Simulation summary

compound  space group  case  measured  method  volume [A^3/atom]
Al3Ni5  Cmmm  -  -  r²SCAN  11.3
Pt3Hf8B6  Cmmm  -  -  r²SCAN  14.2
RbAlMo2O8  P-3m1  -  -  r²SCAN  16.7
LiLuO2  P2/m  -  -  PBE0  12.6
Ca2PdSb  Cmcm  no spin  -  r2SCAN+rVV10  29.8
Tl3SeF  R3c  -  -  vdW-DF-cx  27.5
InCuNa2Br6  R3  -  -  r2SCAN+rVV10  27.9
ReTi4  I4/m  -  -  GGA-PBE  16.6
Rb2MnCl4  I4/mmm  -  volume = 29.40 Å³/atom (diffraction)  r2SCAN+U  29.7
AuLuBa2O4  P4/mmm  -  -  r2SCANh  19.2
AuBiS2  P21/m  -  -  r2SCAN+rVV10  28.2
Ni(ClO2)Cl2  Pc  -  -  r2SCAN+U  19.6
U2LaSe4  I-42d  -  -  GGA-PBE  24.6
TaBiO4  Pnc2  -  TaBiO4 (Pnna): volume = 13.72 Å³/atom (diffraction)  r2SCANh  13.6
AgSe  P63/mmc  -  -  r²SCAN  20.8
AlFeO3  R32  -  AlFeO3 (Pna21): volume = 9.82 Å³/atom (30 K, diffraction)  r2SCAN+U  9.3
PbMgK2  Cmcm  -  -  r²SCAN  40.0
AcLiSe2  P3m1  -  -  r2SCAN+rVV10  30.5
CuLiTe2  Cmc21  treated as non-magnetic  -  r2SCAN+rVV10  24.2
chalcopyrite InCuTe2  -  -  volume = 29.33 Å³/atom (diffraction)  HSE  30.6
Na2Ba2Au12Ga3  C2/m  -  -  r²SCAN  20.4
ilmenite-type SnCaO3  -  -  volume = 13.29 Å³/atom (diffraction)  GGA-PBE  13.8
Pt6Pd3RuMn2  P-3m1  -  -  r²SCAN  15.0
Hf3Te2S4  P-3m1  -  -  r2SCAN+rVV10  24.9